| Crystal | Space group | Case | Functional | Remark | Result | expt. |
|---|---|---|---|---|---|---|
| BiPTe2I2 | Pm | - | B3PW91 | - | calculated band gap 1.5 eV | - |
| Sc2O2S | P-3m1 | uniaxial [0001] strain of -3% | DFT-r2SCAN | - | mean transverse strain ε_trans 0.880 % | - |
| hexagonal-diamond Ge | P63/mmc | - | DFT (LDA) | without LO-TO splitting | highest optical phonon frequency at Γ 291 cm⁻¹ | highest zone-centre phonon 299 cm⁻¹ (4-layer polytype, powder, Raman) |
| Zr2PdSb3 | P-4m2 | - | PET-OMAD-S (machine-learned potential) | - | lowest q = 0 optical phonon frequency ν_opt (minus sign if imaginary) 64.00 cm⁻¹ | - |
| ZrRh2Zn | Fm-3m | - | DFT-HSE06 | - | calculated band gap 0.0 eV | - |
| ZrNb5 | Cmmm | P = 7.5 GPa | DFT-r2SCAN | - | lowest q = 0 optical phonon frequency ν_opt (minus sign if imaginary) 96.57 cm⁻¹ | - |
| Ni2AuIn | P4/mmm | - | DFT-HSE06 | doubtful: the average over energy may be far from the value at the Fermi level itself, and can even change the other way | density of states within about 0.2 eV of the Fermi energy 0.186 states/eV per atom | - |
| AuAlSe2 | R-3m | keeping the AuAlS2 lattice | DFT-r2SCAN | - | ε_s 10 | - |
| Sr2TeBr2 | R-3m | uniaxial strain ∥ [0001]: +2.25%, transverse dimensions constant | DFT (LDA) | without LO-TO splitting | highest optical phonon frequency at Γ 162 cm⁻¹ | - |
| rocksalt TlBr | Fm-3m | - | DFT (LDA) | - | mean atomic volume 33 Å³ per atom | TlBr (Pm-3m): volume 31.52 Å³/atom (diffraction) |
| MnTe2 | P-3m1 | - | r2SCAN+rVV10 | - | density of states within about 0.2 eV of the Fermi energy 0.396 states/eV per atom; mean Fermi velocity ⟨v_F⟩ 6.261 10⁵ m/s; spin polarization near E_F 66.76 %; largest single-site spin moment (m_max) 3.757 Bohr magnetons | MnTe2 (pyrite, Pa-3): ordered moment 5 μB (for Mn) |
| Ba2N2F | C2/c | (001)-plane biaxial strain: -2% | DFT-r2SCAN | without LO-TO splitting | highest optical phonon frequency at Γ 1326 cm⁻¹ | - |
| TaGaF6 | Fm-3m | - | DFT-PBEsol | - | m_e* 3.28 m₀ | - |
| CdSe | R-3m | - | rVV10 | without LO-TO splitting | highest optical phonon frequency at Γ 189 cm⁻¹ | - |
| zincblende InSb | F-43m | uniaxial [001] strain of +1.2% | DFT-PBEsol | - | energy relative to the unstrained structure 0.531 meV/atom; stress along the uniaxial loading direction (positive for tension) 0.441 GPa | - |
| TaNbV3Al | R3m | - | PET-OMat-S (machine-learned potential) | - | mean atomic volume 15 Å³ per atom | - |
| SrLa2Hg3 | P4/mmm | +4.5% shear strain between [100] and [001] | DFT-HSE06 | - | density of states within about 0.2 eV of the Fermi energy 0.762 states/eV per atom; energy relative to the unstrained structure 4.088 meV/atom; shear stress 1.015 GPa | - |
| YMoO3 | Pnma | +2.4% uniaxial strain along [001] | DFT-r2SCAN | not the ground state | mean atomic volume 12 Å³ per atom | - |
| RbLuTe2 | P63/mmc | - | DFT-PBEsol | - | zero-frequency electronic refractive index (directional average) 2.637; birefringence (n_e − n_o) -0.421 | - |
| Ag4S3O3 | P1 | - | DFT-r2SCAN | doubtful: the cell and its end members may not have kept one structure | energy relative to the composition-weighted average of Ag2O3 and Ag2S3 in their Fdd2 forms 46.59 meV/atom | - |
| InGa2S2Se | Cm | - | HSE06+D3(BJ) | - | calculated band gap 2.1 eV | - |
| LaRhAs | I41md | (001)-plane biaxial strain: -2.25% | PET-OMat-S (machine-learned potential) | - | lowest q = 0 optical phonon frequency ν_opt (minus sign if imaginary) 58.44 cm⁻¹ | - |
| zincblende CdS | - | (110)-plane biaxial strain: -0.5% | WC | - | mean atomic volume 25 Å³ per atom | unstrained CdS (F-43m): volume 24.81 Å³/atom (diffraction) |
| TaVGa2 | Amm2 | - | PBEsol+DMFT | - | calculated band gap 0.0 eV | - |
| YLuO3 | Pnma | (001)-plane biaxial strain: +4.5% | DFT-PBEsol | - | energy relative to the unstrained structure 43.05 meV/atom; direction-averaged in-plane stress σ_ip (positive for tension) 10.84 GPa | - |
| AgAuCu2Sn8 | I4/mmm | - | DFT-PBEsol | - | formation enthalpy 0.0 eV/atom | - |
| Ag2InSnSb2 | R3m | uniaxial [0001] strain of -0.75% | HSEsol | - | calculated band gap 0.0 eV | - |
| VTi2SiC4 | P3m1 | on the lattice of TaTi2SiC4 | MACE-MPA-0 (machine-learned potential) | - | lowest q = 0 optical phonon frequency ν_opt (minus sign if imaginary) 95.75 cm⁻¹ | - |
| Ti2IrSi2 | Immm | - | DFT-PBEsol | - | mean atomic volume 15 Å³ per atom | - |
| Ba3Sc4O9 | R-3 | - | DFT-PBEsol | without LO-TO splitting | highest optical phonon frequency at Γ 717 cm⁻¹ | - |
| C | Fd-3m | uniaxial strain ∥ [111]: +2.4%, transverse dimensions constant | DFT (LDA) | - | lowest q = 0 optical phonon frequency ν_opt (minus sign if imaginary) 1246 cm⁻¹; mean electronic dielectric constant ε_∞ 5.814; zero-frequency electronic refractive index (directional average) 2.411; birefringence (n_e − n_o) 0.060 | unstrained C (diamond, Fd-3m): electronic permittivity 5.7 (from n squared), refractive index 2.417 (visible light); unstrained C (graphite, P63/mmc): size of the birefringence 0.5 (single crystal) |
| Ba4LiZn | P4/mmm | - | vdW-DF-cx | - | density of states within about 0.2 eV of the Fermi energy 1.196 states/eV per atom | - |